{"formula": "β′-TaRu", "case": "+1% biaxial strain in the (100) plane, other dimensions held", "xc": "TPSS", "density of states within about 0.2 eV of the Fermi level [states/eV per atom]": 1.019, "mean Fermi velocity [10⁵ m/s]": 4.773, "energy relative to the unstrained cell [meV/atom]": 5.381, "mean in-plane stress, positive in tension [GPa]": 5.736}
{"formula": "RbB3S5", "sg": "P1", "xc": "PET-OMat-S (machine-learned potential)", "bulk modulus [GPa]": 20}
{"formula": "AmI3", "sg": "P6_3/m", "xc": "LDA+U", "net magnetic moment [μB/atom]": 1.51}
{"formula": "C10H6Se2", "sg": "P-1", "case": "+1% biaxial strain in the (001) plane", "xc": "HSE06+D3", "longest distance from C to its first shell of neighbours [Å]": 1.437}
{"formula": "LuNiC2", "sg": "P4/nmm", "xc": "hybrid DFT (HSE06)", "formation energy [eV/atom]": -0.28}
{"formula": "C6H8N10O10", "sg": "P-1", "case": "at 3 GPa", "xc": "rMS-RPBEl", "computed smallest direct gap [eV]": 2.482}
{"formula": "MnCo4Al2In", "sg": "Pmmm", "xc": "AM05", "net magnetic moment [μB/atom]": 0.58}
{"formula": "GeBiTe3", "sg": "P-31m", "xc": "HSE06+D3(BJ)", "computed smallest direct gap [eV]": 0.776}
{"formula": "Sr2LaFe3O9", "sg": "P-3m1", "case": "-0.5% biaxial strain in the (0001) plane", "xc": "DFT-PBEsol", "net magnetic moment [μB/atom]": 0.64}
{"formula": "TaNbN", "sg": "P4/nmm", "xc": "RPA@r²SCAN", "formation energy [eV/atom]": -0.76}
{"formula": "ordered Ga0.5Al0.5As0.25Sb0.75", "sg": "C2", "xc": "DFT-PBEsol", "remark": "without LO-TO splitting", "highest zone-center phonon frequency [cm-1]": 330}
{"formula": "Ta2IrAl3", "sg": "P6_3/mmc", "xc": "PET-MAD-S 1.6 (machine-learned potential)", "remark": "without LO-TO splitting", "highest zone-center phonon frequency [cm-1]": 532}
{"formula": "Ni2Pd4Ge3", "sg": "Amm2", "case": "+2% biaxial strain in the (001) plane, other dimensions held", "xc": "SG4", "density of states within about 0.2 eV of the Fermi level [states/eV per atom]": 0.341}
{"formula": "AuPSe2", "sg": "Pm", "case": "on the lattice of AuPS2", "xc": "r²SCAN+D3(BJ)", "computed band gap [eV]": 0.00}
{"formula": "Ca3In4O9", "sg": "R32", "xc": "EV93", "mean electron effective mass [m_e]": 0.35}
{"formula": "ZrNbZn6", "sg": "Cmmm", "case": "Cmmm order", "xc": "DFT-PBEsol", "formation energy [eV/atom]": -0.22}
{"formula": "scheelite-type CaMoO4", "case": "+4.5% shear strain between [110] and [001]", "measured": "unstrained CaMoO4 (I41/a): band gap 4.76 eV (single crystal, optical absorption edge)", "xc": "GW (G0W0@PBE)", "computed smallest direct gap [eV]": 5.591}
{"formula": "Ag2CrS2F", "sg": "P-3m1", "case": "spins up-up-down-down", "xc": "WC+U", "largest spin moment on one atom [μB]": 2.918, "energy relative to the parallel start [meV per Cr atom]": 36.91}
{"formula": "ordered Sc4Au3In0.5Ga0.5", "sg": "C2/m", "xc": "PET-OMAD-S (machine-learned potential)", "remark": "without LO-TO splitting", "highest zone-center phonon frequency [cm-1]": 239}
{"formula": "ScSb3Se4Te2", "sg": "Cm", "case": "-3% uniaxial strain along [010]", "xc": "revPBE0", "computed band gap [eV]": 1.52}
{"formula": "Ti", "sg": "Fm-3m", "measured": "Ti (P63/mmc): bulk modulus 105.1 GPa (300 K)", "xc": "GFN1-xTB (tight binding)", "bulk modulus [GPa]": 153}
{"formula": "HfZrPt12In2", "sg": "I4/mmm", "case": "+4.5% biaxial strain in the (110) plane, other dimensions held", "xc": "mBEEF", "density of states within about 0.4 eV of the Fermi level [states/eV per atom]": 0.530}
{"formula": "TiNb2Cu", "sg": "P4mm", "xc": "PET-OMat-S (machine-learned potential)", "bulk modulus [GPa]": 139}
{"formula": "β-UCdO4", "case": "+2.4% uniaxial strain along [001], other dimensions held", "xc": "DFT (r2SCAN)", "lowest optical phonon at the zone centre (negative if imaginary) [cm⁻¹]": 101.6, "mean electronic relative permittivity": 4.888, "long-wavelength refractive index (mean over directions)": 2.211}
{"formula": "La2PdAuAg4", "sg": "P1", "case": "P1 order with 67% unlike pairs", "xc": "SOGGA", "remark": "doubtful: it includes the strain energy of another functional's geometry", "formation energy [eV/atom]": -0.33}
{"formula": "NaHS", "sg": "P4/nmm", "xc": "r²SCAN+D4", "computed band gap [eV]": 3.68}
{"formula": "MgGaSbS", "sg": "R3m", "xc": "WC", "remark": "doubtful: it includes the strain energy of another functional's geometry", "formation energy [eV/atom]": -0.68}
{"formula": "BaAg2Pd", "sg": "Cmcm", "case": "+1.6% biaxial strain in the (100) plane", "xc": "PET-MAD-S 1.6 (machine-learned potential)", "energy relative to the unstrained cell [meV/atom]": 2.187, "mean in-plane stress, positive in tension [GPa]": 0.903}
{"formula": "TiCr3C2N2", "sg": "C2/m", "case": "on the lattice of HfCr3C2N2", "xc": "DFT-PBEsol", "computed band gap [eV]": 0.00}
{"formula": "Ta8Pt", "sg": "I4/mmm", "xc": "SevenNet-0 (machine-learned potential)", "volume [Å³/atom]": 17.9}
{"formula": "In4Al2P3Sb2As", "sg": "R3", "case": "-2.25% biaxial strain in the (10-10) plane, other dimensions held", "xc": "vdW-DF2", "energy relative to the unstrained cell [meV/atom]": 10.25, "mean in-plane stress, positive in tension [GPa]": -2.544}
{"formula": "CsOsF6", "sg": "R-3m", "xc": "DFT-PBEsol", "remark": "doubtful: two programs disagree under PBEsol", "Poisson's ratio (Hill average)": 0.323}